Compound  Space group  Case  Functional  Remark  Result  lab value
GaAl5Sb6  Pm  -  GGA-PBEsol  -  cell parameter a 7.549 angstrom; b lattice parameter 4.358 angstrom; length of lattice vector c 10.66 angstrom  -
Sn$_2$PbSi  R3m  (11-20) surface plane, 6.7 Å thick  GGA-PBEsol  -  near-Fermi-level density of states (DOS, window half-width ≈ 0.2 eV) 0.530 states/eV per atom  -
TiNb2Al9  C2/m  (100) surface, 20.4 Å film  r2SCAN+rVV10  -  near-Fermi-level density of states (DOS, window half-width ≈ 0.2 eV) 0.397 states/eV per atom  -
PbSnSe$_3$  R3m  -  rev-vdW-DF2  -  near-Fermi-level density of states (DOS, window half-width ≈ 0.2 eV) 0.288 states/eV per atom  -
AuCdSn$_8$  C222  (010) surface plane, 5.9 Å thick  GGA-PBEsol  -  surface energy γ 0.47 J/m2  -
Zn$_3$S$_2$Se  Cm  antimony on the sulfur site (site 1 of 4), doped with 12.5% antimony  PBE0  doubtful: the moment doesn't fit the electron count, so bands are partly filled on this k-mesh  computed largest energy gap near the Fermi level 1.386 eV; computed energy gap between occupied and unoccupied states 0.000 eV; M$_{tot}$ per cell 0.750 μ_B; maximum site-projected spin moment 0.227 μ_B  -
alumotantite (aluminum orthotantalate)  -  (010) surface plane, 5.6 Å thick  HSE06@PBE  -  computed E$_g$^dir 6.339 eV  -
WSeTe  Pm  neutral native tungsten interstitial, 24-atom simulation cell, with respect to the elemental phases  SevenNet-0 (machine-learned potential)  doubtful: it includes the strain energy of another functional's geometry  energy of formation 3.59 eV  -
SnGeH  -  sheet, F-terminated in place of the outermost H  PBE+SOC  -  E$_{vac}$ − E$_{CBM}$ 6.65 eV  -
hexagonal trilithium antimonide  P6$_3$/mmc  neutral lithium on the antimony site, supercell of 24 atoms, under antimony-rich conditions  WC  doubtful: it includes the strain energy of another functional's geometry  energy of formation 4.76 eV  -
2H-WTe2  P63/mmc  sheet, 2 layers  HSE06@PBE  -  computed E$_g$^dir 1.614 eV  -
orthorhombic potassium metaniobate  -  -  PW91  -  volume 13.7 Å^3/atom  volume 12.94 Å³/atom (diffraction)
antiperovskite Ca$_3$NBi  -  -  LDA  -  computed largest energy gap near the Fermi level 0.210 eV; computed energy gap between occupied and unoccupied states 0.210 eV  -
ordered YTa$_{0.5}$Nb$_{0.5}$O$_4$  C2  -  WC  doubtful: it includes the strain energy of another functional's geometry  enthalpy of formation -3.29 eV per atom  -
SiC$_3$  R3m  (11-20) surface plane, 7.1 Å thick  GGA-PBEsol  -  computed band-gap energy 0.00 eV  -
NbMo3S8  Pmm2  neutral Nb-on-Mo antisite (site 2 of 3), 24-atom cell, from the pure elements  r²SCAN  doubtful: it includes the strain energy of another functional's geometry  energy of formation -0.41 eV  -
ordered Al$_{0.25}$Ga$_{0.75}$As  Pm-3m  -  GGA-PBE  doubtful: it includes the strain energy of another functional's geometry  enthalpy of mixing ΔH$_{mix}$ from the Fm-3m end members AlAs and GaAs 4.659 meV per atom  -
c-boron nitride  -  -  GGA-PBE  -  computed E$_g$^dir 8.884 eV  BN (hexagonal (h-BN), P63/mmc): smallest direct gap 6.4 eV (film, 300 K, photocurrent spectroscopy)
CsGaS$_2$-mC16  C2/c  -  GGA-PBE  -  cell parameter a 7.732 angstrom; b lattice parameter 12.39 angstrom; length of lattice vector c 6.007 angstrom; ρ 3.342 g/cm3; average nearest-neighbor distance 2.675 angstrom; interaxial angle β in the conventional cell 112.9 degrees  a = 10.572, b = 10.571, c = 16.085 Å (monoclinic TlGaSe2 type, layered, single crystal, 293 K, single-crystal XRD, on the paper's own axes)
ordered Ga$_{0.2}$Al$_{0.8}$P$_{0.8}$As$_{0.2}$  Cm  (010) surface plane, 7.9 Å thick  HSE06@PBE  -  IP 6.06 eV  -
FePI  Pmn2$_1$  neutral copper interstitial, 24-atom simulation cell, with respect to the elemental phases  LDA  doubtful: it includes the strain energy of another functional's geometry  energy of formation 1.18 eV  -
tetragonal rutile tin(IV) oxide  -  (100) surface plane, 12.1 Å thick  rigid-ion Morse (force field)  -  surface energy γ 2.20 J/m2  -
ordered YbSe$_{0.25}$S$_{0.75}$  Pm-3m  -  r²SCAN  -  shear sound speed (polycrystalline) 2.536 km/s; Debye temperature derived from elastic moduli 295.6 K  -
Ta$_2$BP  R-3m  (11-20) surface plane, 6.7 Å thick  GGA-PBEsol  -  average nearest-neighbor distance 2.260 angstrom; geometric slab thickness excluding atomic radii 5.617 angstrom; shortest interatomic distance d$_{min}$ 2.156 angstrom  -
ordered Mg$_{0.5}$Hg$_{0.5}$Se  P-4m2  sulfur on the selenium site, 1 of 16 replaced  PET-MAD-S 1.6 (machine-learned potential)  -  substitution energy -0.15 eV  -
4H-carborundum  -  (10-10) surface plane, slab thickness 10.7 Å, H-passivated  LDA  doubtful: it includes the strain energy of another functional's geometry  surface energy γ relative to the bulk crystal and gas-phase H$_2$ -0.149 J/m2  -
1T-hafnium(IV) sulfide  -  phosphorus on the sulfur site, (0001)-oriented, in-plane biaxial strain of +1.6%, 1 of 18 sites doped  PBE+D3(BJ)  -  cell parameter a 3.656 angstrom; length of lattice vector c 5.629 angstrom; avg. dopant–NN distance (3 neighbors) 2.567 angstrom; volume change per atom -1.653 %  -
In$_2$Ga$_5$P$_5$As$_2$  R3m  selenium on the arsenic site (site 2 of 2), doped with 16.7% selenium  GGA-PBE  -  cell parameter a 4.052 angstrom; length of lattice vector c 69.45 angstrom; avg. dopant–NN distance (4 neighbors) 2.591 angstrom; volume change per atom 1.075 %  -
platinum  Fm-3m  -  WC  -  directionally averaged bare plasma frequency 8.473 eV; orientationally averaged ρλ figure of merit 3.579 10⁻¹⁶ Ω m²  plasma energy 5.1 eV
BAlAsSb  R3m  (11-20) surface, 5.8 Å film  r²SCAN  doubtful: it includes the strain energy of another functional's geometry  surface energy γ 0.86 J/m2  -
orthorhombic tridymite (silicon(IV) oxide)  C222$_1$  (110) surface plane, 13.2 Å thick  GGA-PBE  -  E$_{vac}$ − E$_{CBM}$ 4.87 eV  SiO2 (amorphous): electron affinity 0.9 eV (298 K)
MgI$_2$O$_6$  P3  sheet, 1 ML  PBE+D3(BJ)  -  cleavage energy E$_{cl}$ 0.93 J/m2  -